Simulation summary

According to MACE-MPA-0 (machine-learned potential), Fe7Co5Ni2 (P2/m) (uniaxially strained by +2% along [001]) has a volume per atom of 11.7 Å³/atom.
According to DFT (PBEsol), NbTi2Si2Ge (P2/m) (+4.5% equibiaxial strain in (001), other strain components zero) has a N(E) within ~0.2 eV of EF of 0.604 states/eV per atom, a strain energy per atom of 58.06 meV/atom and an avg. in-plane stress (+ = tension) of 12.59 GPa.
According to PET-OMAD-S (machine-learned potential), Li2NbSbSe6 (R-3) has a single-crystal elastic constant C44 of 22.93 GPa, a Poisson's ratio (Voigt–Reuss–Hill average) of 0.306, a speed of sound (longitudinal, polycrystalline) of 3.462 km s⁻¹, a shear sound speed (polycrystalline) of 1.830 km s⁻¹ and a Debye temperature derived from elastic moduli of 218.7 K.
At the PET-OMat-S (machine-learned potential) level, CaMnAsBi (I4/mmm) shows a heat of formation of -0.44 eV per atom.
According to SevenNet-0 (machine-learned potential), TaW (Cmmm) has a volume per atom of 17.1 Å³/atom.
At the DFT (PBEsol) level, a 2D form of germanium monoselenide (uniaxial strain of +0.75% parallel to the shortest primitive vector) shows an in-plane strain perpendicular to the loading direction of -0.556 %.
At the PW91 level, InAl (R-3m) shows a N(E) within ~0.2 eV of EF of 0.453 states/eV per atom.
According to DFT (PBEsol), LiAg3Al4O8 (C2) has a CBM effective mass of 0.43 m0.
At the HSE06@PBE level, InGaAl2N4 (Pm) (uniaxially strained by -0.75% along [100]) shows a calculated E_gap of 2.92 eV.
At the MACE-MPA-0 (machine-learned potential) level, Ba2NbSnO6 (P4/mmm) shows a volume per atom of 14.8 Å³/atom.
According to DFT-LDA, a sheet of BiSbTe3 has a calculated E_gap of 0.75 eV.
According to PBE+D3(BJ), α-SnO (P4/nmm) (+1.6% biaxial strain in the (100) plane, other dimensions held) (remark: without LO-TO splitting) has a highest-frequency Γ mode without LO–TO splitting of 435 cm⁻¹.
At the HSE06@PBE level, orthorhombic magnesium silicon nitride (Pna21) (uniaxially strained by +2% along [100]) shows a calculated Eg (direct) of 5.670 eV. In experiments on MgSiN2 (Pna21), the smallest direct gap is 6.35 eV (film, optical transmittance).
According to MACE-MPA-0 (machine-learned potential), HfNbSi2O8 (I-4m2) (remark: without LO-TO splitting) has a highest-frequency Γ mode without LO–TO splitting of 956 cm⁻¹.
According to DFT (PBE), FeNi2 (Fmmm) has a volume per atom of 11.2 Å³/atom.
At the DFT (PBEsol) level, stannite copper cobalt germanium sulfide (remark: not the ground state) shows a calculated E_gap of 0.00 eV.
According to vdW-DF-cx, NiCdGa4Bi4 (C222) (at 1.5 GPa) has a calculated E_gap of 0.00 eV.
According to rev-vdW-DF2, ottemannite tin sesquisulfide (applied [010]–[001] shear of +1.5%) has a calculated E_gap of 0.46 eV. In experiments on unstrained Sn2S3 (Pnma), the band gap is 1.1 eV (single crystal, 300 K, indirect, XPS and IPES).
According to PBE+D3(BJ), β-tridymite silicon dioxide (P63/mmc) (biaxially strained by -0.8% in the (10-10) plane) has a CBM effective mass of 0.60 m0. Experiment gives SiO2 (amorphous) an electron mass of 0.5 m_e (film, tunnelling effective mass, thermally grown thin oxide, Fowler-Nordheim tunnelling).
At the PET-MAD-S 1.6 (machine-learned potential) level, diindium pentatelluride (I4/m) (remark: without LO-TO splitting) shows a highest-frequency Γ mode without LO–TO splitting of 187 cm⁻¹.
According to DFT (PBEsol), BaSrTiSnO6 (F-43m) has a low-frequency dielectric constant of 41.9.
According to PET-OMAD-S+D3(BJ) (machine-learned potential), YSc5GaN7 (Cm) has a heat of formation of -1.87 eV per atom.
According to MACE-MPA-0 (machine-learned potential), CoNiGeSi (P21) (biaxially strained by -3% in the (010) plane) has a strain energy per atom of 18.74 meV/atom and an avg. in-plane stress (+ = tension) of -8.727 GPa.
According to PBE+D3(BJ), Ga2AlSb3 (Imm2) (at 3 GPa) has a calculated E_gap of 0.71 eV.